Simulation summary

cubic strontium hafnium oxide, started as Pmmm by HSE06@PBE => calculated smallest direct gap 5.865 eV; vs measured: SrHfO3 (Pnma): band gap 6.1 eV (film, spectroscopic ellipsometry)
HfScIr$_{2}$ (#131), +1.2% uniaxial strain along [100] by DFT (r2SCAN) (remark: doubtful: the cells may differ in a second way, such as a distortion that only some of them made, so their differences needn't come from the stated change) => mean density of states in a window of roughly ±0.4 eV centred on E$_{F}$ 0.539 states/eV per atom
K$_{5}$AgO$_{2}$Te (#123) by DFT (PBEsol) => θ$_{D}$ from the mean sound velocity 211.4 K
Cs$_{3}$RbF$_{4}$ (#229) by PET-MAD-S 1.6 (machine-learned potential) => lowest ω$_{opt}$(Γ) (< 0 if imaginary) -37.15 1/cm
SrCaAu$_{2}$Sn$_{2}$ (#164) by DFT (PBEsol) => ΔH$_{f}$ -0.76 eV/atom
InGa$_{6}$N$_{7}$ (#146) by MACE-MPA-0+D3(BJ) (machine-learned potential) => average volume per atom 11.9 A^3/atom
SnPbMg$_{2}$Se$_{2}$Te$_{2}$ (#156), -2% biaxial strain in the (0001) plane by DFT (PBEsol) => electron band mass 0.39 m_e
Pb2Ge3O8 (C2/m) by SevenNet-l3i5 (machine-learned potential) => lowest ω$_{opt}$(Γ) (< 0 if imaginary) 73.14 1/cm